Simulation summary

LAK gives ZrPtGe in Pnma, #62 a density of states within about 0.4 eV of the Fermi level of 0.229 states/eV per atom.
OFR2 gives B2 IrAl in Pm-3m, #221 (+0.75% axial strain in the [001] direction) (remark: doubtful) a mean Fermi velocity of 4.082 10⁵ m/s.
PBEsol gives Mn3Pd5 in P4/mmm, #123 (spin-unpolarized) a calculated band gap of 0.00 eV.
LDA predicts that CrPt5 in P4/mmm (remark: doubtful: it includes the strain energy of another functional's geometry) has an energy of formation of -0.12 eV per atom.
MEAM (force field) predicts that A15 V3Pd in Pm-3n (+1% uniaxial strain along [111]) has an energy relative to the unstrained cell of 0.775 meV/atom and a uniaxial stress, positive in tension of 1.740 GPa.
r2SCAN predicts that antiperovskite Ba3SnO in Pm-3m, #221 has a volume of 32.7 Å³ per atom. Measurements on it find a volume of 32.34 Å³/atom (diffraction).
MVS predicts that Hf6PtAl2 in P-62m, #189 (+0.8% axial strain in the [1-100] direction) has a reflectance at 589 nm of 48.07 %, a refractive index at 589 nm of 3.568, an extinction coefficient at 589 nm of 2.572, a refractive index at 193 nm of 1.653 and an extinction coefficient at 193 nm of 1.940.
PET-OMAD-S+D3(BJ) (machine-learned potential) gives NaCuIn2Se2Te2 in C2 (remark: without LO-TO splitting) a top optical phonon of 263 cm⁻¹.